DFT results

Crystal  Space group  Case  Functional  Remark  Result  observed
YLuSi2O7  C2  N_O defect (site 3 of 4), 14.3% N substitution  r2SCAN meta-GGA  -  computed maximum gap around the Fermi energy 3.116 eV; computed HOMO-LUMO energy gap ΔE_HL 1.404 eV  -
B27-TiB(010) surface  -  7.6-Å-thick slab  r2SCAN meta-GGA  doubtful: it includes the strain energy of another functional's geometry  surface energy per unit area 3.3 J m-2  -
δ-MoN  P6_3mc  V_Mo^{0} defect (site 2 of 2), 32 atoms per supercell  DFT (PBEsol)  -  density of states N(E) averaged over approximately E_F ± 0.4 eV 0.434 states/eV per atom  -
Ru-Ag compound Ru3Ag  P4/mmm  -  DFT (PBE)  -  density of states N(E) averaged over approximately E_F ± 0.2 eV 1.285 states/eV per atom  -
γ-Co2SiO4  -  V_Si^{0} defect, 28 atoms per supercell  DFT (PBE)  -  avg. 1NN radial relaxation around the defect (+ outward, − inward) 0.445 Å; maximum change in position of a host atom 0.447 Å  -
InGaNAs(11-20) surface  P3m1  5.7-Å-thick slab  DFT (PBE)  -  mean nearest-neighbour distance 2.098 Å; film thickness (nucleus to nucleus) 4.625 Å; shortest interatomic distance 1.861 Å  -
BiSbN2F2  C2/c  freestanding sheet, layer count 1  PET-MAD-S 1.6+D3(BJ) (machine-learned potential)  -  E_f -0.8 eV per atom  -
calcium antimonide CaSb2  Cmcm  (100) surface plane, 11.4-Å-thick slab  DFT (PBEsol)  -  workfunction 3.7 eV  -
SiO2(010) surface  Pna2_1  14.1-Å-thick slab  HSE06@PBE  -  computed lowest direct bandgap 5.742 eV  bulk SiO2 (P42/mnm): optical gap 8.75 eV (single crystal, 290 K, optical absorption threshold)
Fe-Co-Pd compound Fe2CoPd  P4/mmm  -  BLYP  -  density of states N(E) averaged over approximately E_F ± 0.2 eV 0.718 states/eV per atom; average electron speed at the Fermi level 3.384 10⁵ m/s; spin polarisation of the electronic states near the Fermi level -61.27 %; maximum site-projected spin moment 2.899 μB  -
indium gallium aluminum arsenide InGaAlAs3  Pmm2  V_In^{0} defect (site 1 of 2), 24-site supercell, all Δμ = 0 relative to the elemental phases  DFT (PBEsol)  doubtful: it includes the strain energy of another functional's geometry  defect formation energy 2.9 eV  -
lithium silver fluoride LiAgF4  P2_1/c  -  rev-vdW-DF2  -  computed band gap E_g 1.7 eV  -